Simulation summary

According to GGA-PBEsol, Bi1 K1 O2 (R-3m) has a bulk elastic modulus of 74 GPa.
At the LDA level, Mg3Zn5O8 (Cm) (-1.5% biaxial strain in the (100) plane) shows a calculated VBM–CBM gap of 1.4 eV.
At the GGA-PBEsol level, Mn1 S4 Ta1 (P-6m2) (pressure: 0.5 GPa) shows a density of states within about 0.2 eV of the Fermi energy of 0.684 states/eV per atom, a degree of spin polarisation around E_F of 31.54 % and a maximum atom-resolved spin moment of 1.356 μ_B.
According to optB88-vdW, PbZnSTe (P4/mmm) (at 1 GPa) has a volume per atom of 27 Å³ per atom.
At the SevenNet-l3i5 (machine-learned potential) level, Al1 Cu4 In3 O8 (C2/m) shows a wavenumber of the lowest-lying optical phonon at the Brillouin zone centre (negative if imaginary) of 63.00 cm⁻¹.
At the r²SCAN level, Cs1 La1 Nb2 O7 (P4/mmm) shows a volume per atom of 16 Å³ per atom. As measured, it has a volume of 15.49 Å³/atom (296 K, diffraction).
At the PBE0@PBE level, S1 Se3 W2 (Pmn2_1) (biaxially strained by -2.25% in the (001) plane, cell otherwise fixed) shows a calculated VBM–CBM gap of 1.9 eV.
At the LDA level, Ge1 Mg1 O3 (R-3) (constrained to the MgSiO3 lattice) shows an average nearest-neighbour interatomic distance of 1.829 angstrom and an average distance from the Ge site to its 6 nearest neighbors of 1.854 angstrom.
According to PET-OMat-S (machine-learned potential), Cu1 Sc1 Zn1 (Cmcm) has a formation energy per atom of -0.3 eV atom⁻¹.
At the PBE+D3(BJ) level, S3 Sn1 Sr1 (Pnma) shows a direction-averaged hole mass m_h (harmonic mean) of 0.842 mₑ.
At the SevenNet-l3i5 (machine-learned potential) level, Cu5 Sn3 (P-6m2) shows an elastic constant C11 of 132.2 GPa, an elastic constant C12 of 113.7 GPa, an elastic constant C13 of 66.31 GPa, an elastic constant C33 of 129.9 GPa and an elastic constant C44 of 0.07 GPa.
According to GGA-PBE, Cl1 N1 Pb2 (R-3m) (pressure: 3 GPa) has a volume per atom of 22 Å³ per atom.
At the LDA level, Pb2 Se1 Te1 (P-6m2) (pressure: 8 GPa) (remark: doubtful: the gap is so narrow that the bands may be crossed or inverted) shows a calculated VBM–CBM gap of 0.1 eV. In the lab, PbSe0.5Te0.5 (alloy, Fm-3m) at ambient pressure shows a band gap of 0.3 eV (300 K, optical gap).
At the BLYP level, cubic perovskite BaFeO3 (ferromagnetic order) shows a magnetization M of 0.7 μB per atom. Experimentally, BaFeO3 (cubic perovskite, Pm-3m) has a saturation moment per atom of 0.7 μB (powder, in a saturating field, magnetisation).
According to MS2, a sheet of GaSe has an ionization energy of 6.0 eV.
At the GGA-PBEsol level, Cs2 Hg1 S2 (Pbam) shows a formation energy per atom of -0.9 eV atom⁻¹.
According to LDA, Si5 Sn1 (C2/m) has a volume per atom of 22 Å³ per atom.
At the GGA-PBEsol level, C3 Si1 (P-4m2) ((001) biaxial strain, ε = -1%) shows a volume per atom of 8 Å³ per atom.
According to LDA, L11 PtCu (R-3m) ((0001) biaxial strain, ε = -0.5%) (remark: doubtful) has a density of states within about 0.2 eV of the Fermi energy of 0.398 states/eV per atom.
At the GGA-PBE level, Au1 Co1 In2 Li4 (R3m) (constrained to the Li4CoCuIn2 lattice) shows a density of states within about 0.2 eV of the Fermi energy of 0.483 states/eV per atom.
At the GGA-PBE level, high quartz (SiO2) (+2.4% strain along [1-100], no Poisson relaxation) shows an average nearest-neighbour interatomic distance of 1.632 angstrom, a smallest first-neighbour distance of oxygen of 1.629 angstrom and a distance from O to its farthest first-shell neighbor of 1.634 angstrom.
At the GGA-PBEsol level, O8 Si2 Sn1 Zr1 (Immm) (biaxially strained by -4.5% in the (001) plane, cell otherwise fixed) shows a conduction-band effective mass of 1.02 mₑ.
According to PBE+D3(BJ), rock-salt ZnO (biaxially strained by +1.6% in the (001) plane, cell otherwise fixed) has a conduction-band effective mass of 0.16 mₑ. When unstrained ZnO (hexagonal (C6v), P63mc) is measured, the electron mass is 0.28 m_e (single crystal).
At the LDA level, Al1 Fe2 Mn1 (R-3m) shows an a-axis length of 3.924 angstrom, a c lattice constant of 9.575 angstrom, a density ρ of 7.552 g cm⁻³, an average nearest-neighbour interatomic distance of 2.393 angstrom, a smallest first-neighbour distance of iron of 2.392 angstrom and a distance from Fe to its farthest first-shell neighbor of 2.403 angstrom.